Computed values

cubic SrF2 (Fm-3m), at 2 GPa by PBE+D4 -> computed Eg^dir 7.076 eV
CdZn₃S₂Te₂ (Cmm2, No. 35), (010)-plane biaxial strain: +2% by DFT-PBE -> computed Eg^dir 0.733 eV
sodium niobium oxide (NaNbO₃) (Pna2₁, No. 33) by DFT-PBE -> computed Eg^dir 2.760 eV [expt.: NaNbO3 (Pbcm): smallest direct gap 4.45 eV (295 K, spectroscopic ellipsometry)]
lanthanum yttrium sulfide (LaYS₃) (P3m1, No. 156), +1% strain along the [112̄0] axis, no transverse cell relaxation by HSE06@PBE -> computed Eg^dir 3.139 eV [expt.: unstrained LaYS3 (P21/m): band gap 2.0 eV (at an unstated temperature)]
Hg₂ClI (I4mm, No. 107), uniaxial strain ∥ [110]: +1% by HSE06@PBE -> computed Eg^dir 3.356 eV
GeSc₂Se₂Te₂ (Imm2, No. 44), uniaxial strain ∥ [001]: -3.6% by B3LYP -> computed Eg^dir 1.499 eV
La₂Cl₃Br₃ (Pm, No. 6), under +3.6% shear between [010] and [001] by rSCAN -> computed Eg^dir 3.886 eV
WSeTe (P-3m1) by DFT (LDA) -> computed Eg^dir 1.265 eV
K₂BaMgP₂O₈ (P3̄m1, No. 164), (0001)-plane biaxial strain: -1% by TPSS -> computed Eg^dir 5.968 eV
In₂GaP₃ (Imm2, No. 44) by PBE+SOC -> computed Eg^dir 0.911 eV
ZnSnBr₆, 2D slab by RPBE+D3 -> computed Eg^dir 2.028 eV
Sr2ZrTiO6 (P4/mmm) by DFT-HSE06 -> computed Eg^dir 3.917 eV
KTlF₄ (I4/mcm, No. 140) by DFT-PBE (remark: doubtful) -> computed Eg^dir 2.421 eV
In₃Al₃PAs₅ (Cm, No. 8), -4.5% strain along the [001] axis, no transverse cell relaxation by HSE06@PBE -> computed Eg^dir 1.529 eV
BaSrHf₂O₆ (P4/mmm, No. 123) by HSE06@PBE -> computed Eg^dir 5.692 eV
InAl5P6 (Cm), -2% uniaxial strain along [010] by HSE06@PBE -> computed Eg^dir 2.671 eV